DFT results

LDA gives Ba2MoZnN (space group P4/mmm) (remark: doubtful: the run may have ended in a false, metastable or unconverged electronic or spin state) a net magnetic moment μ of 0.09 Bohr magnetons per atom.
TM gives Ba2AuCu (space group R3m) a DOS within ~0.2 eV of EF of 0.706 states/eV per atom and an avg. Fermi velocity vF of 3.366 10⁵ m/s.
GGA-PBEsol predicts that ordered Si₀.₂₅Ge₀.₇₅ (space group #122) (remark: without LO-TO splitting) has an ω_max(Γ) of 392 1/cm.
GGA-PBEsol gives Sr₂Sc₂O₅ (space group #12) a computed minimum direct band gap of 3.812 eV.
PET-MAD-S 1.6 (machine-learned potential) gives CsRbLi2S2 (space group P4mm) a ΔEf of -1.41 eV atom⁻¹.
r2SCAN+SOC predicts that rock-salt HfN (space group Fm-3m) has a volume of 11.6 Å³ per atom. Experimentally, it has a volume of 11.53 Å³/atom (diffraction).
HSE06+BSE gives ScGaAl2N4 (space group Pm) (at 4 GPa) a n(589 nm) with excitonic effects of 2.389.
TM gives Ca₃MgPAsI₂ (space group #6) a computed band gap Eg of 1.42 eV.
GGA-PBEsol gives Rb₂PdH₆ (space group #225) (+1.6% uniaxial strain along [110], other dimensions held) a static dielectric constant ε0 of 6.0.
LDA gives HgZn₂S₂Te (space group #44) (remark: doubtful: it includes the strain energy of another functional's geometry) a ΔEf of -0.50 eV atom⁻¹.
MACE-MPA-0 (machine-learned potential) predicts that MoPtNi₂ (space group #25) has a volume of 13.2 Å³ per atom.
GGA-PBEsol predicts that RbSc₂F₇ (space group #65) has a conduction-band effective mass of 2.37 m_e.
r²SCAN gives Ti3NiPd2Ge3 (space group Amm2) (+4.5% uniaxial strain along [100]) a lattice parameter a of 3.893 Å, a lattice parameter b of 11.18 Å, a c of 6.270 Å, a density of 7.704 g cm⁻³, an avg. NN distance rNN of 2.479 Å and a smallest first-neighbour distance of palladium of 2.460 Å.
SevenNet-0 (machine-learned potential) gives Ce₆IrO₁₂ (space group #148) a volume of 14.8 Å³ per atom.
HSE predicts that LiGaTe₂ (space group #166) has a DOS within ~0.2 eV of EF of 0.174 states/eV per atom, an avg. Fermi velocity vF of 4.531 10⁵ m/s, an elastic tensor component C11 of 49.41 GPa, an elastic tensor component C12 of 63.81 GPa, an elastic tensor component C13 of 15.93 GPa and an elastic tensor component C33 of 57.21 GPa.
SevenNet-l3i5 (machine-learned potential) predicts that Pt3Ag2 (space group P-3m1) has a ΔEf of -0.04 eV atom⁻¹.
r²SCAN predicts that BeZn₂CdSe₄ (space group #111) has a density of 5.211 g cm⁻³, an avg. NN distance rNN of 2.368 Å, a lattice parameter a of 5.687 Å, a c of 5.596 Å and an average Se-site bond length (4 nearest neighbors) of 2.455 Å.
GGA-PBEsol gives ScTiNO2 (space group I212121) (on the lattice of YTiNO2) a computed minimum direct band gap of 1.639 eV.
r²SCAN gives Ag₂Cu₂InSn (space group #107) a lowest optical phonon frequency at Γ (imaginary shown as negative) of 63.74 1/cm.
HSE predicts that NaInAs2O7 (space group C2) has a computed minimum direct band gap of 4.660 eV.
HSE gives Au₃Hg₂ (space group #139) a ΔEf of 0.05 eV atom⁻¹.
r2SCAN+D3(BJ)-ATM gives Be₂PN₃ (space group #36) (+1.5% uniaxial strain along [001], other dimensions held) a computed band gap Eg of 5.48 eV.
HSE predicts that Cu2Al (space group P21/m) has a DOS within ~0.2 eV of EF of 0.174 states/eV per atom.
r²SCAN gives CaZr₂Ir₂ (space group #139) (-1.5% biaxial strain in the (001) plane) a computed band gap Eg of 0.00 eV.
r2SCAN+D3(BJ) gives ordered Cs₀.₂₅K₀.₇₅Cl (space group #65) a mean clamped-ion dielectric constant of 2.305 and a long-wavelength refractive index n∞ averaged over polarisation directions of 1.518.
HSE gives Ta₈CoSi₃ (space group #89) an incompressibility of 235 GPa.
GGA-PBEsol predicts that HfNbTiN3 (space group P312) has a ΔEf of -1.41 eV atom⁻¹.
EAM (force field) gives AgPt3Cu2Al2 (space group Fmmm) (remark: doubtful: it relaxed to a cell whose proportions differ from the given one's by over 8%) a volume of 14.2 Å³ per atom.
SevenNet-l3i5 (machine-learned potential) gives Co₄Rh (space group #87) (+1% biaxial strain in the (001) plane) a lowest optical phonon frequency at Γ (imaginary shown as negative) of 146.2 1/cm.
r2SCAN+D3(BJ)-ATM predicts that Li₄OI₂ (space group #139) has a lowest optical phonon frequency at Γ (imaginary shown as negative) of 65.55 1/cm, a mean clamped-ion dielectric constant of 3.773, a long-wavelength refractive index n∞ averaged over polarisation directions of 1.942 and a linear birefringence (e-ray index minus o-ray index) of -0.017.
r²SCAN gives Ti6Ga2As (space group P-62m) a DOS within ~0.2 eV of EF of 0.736 states/eV per atom.
GGA-PBEsol gives ZnV₂O₆ (space group #5) (+1.5% biaxial strain in the (100) plane, other dimensions held) an avg. NN distance rNN of 1.739 Å, a smallest first-neighbour distance of oxygen of 1.651 Å and a longest center-to-vertex distance in the O coordination polyhedron of 1.976 Å.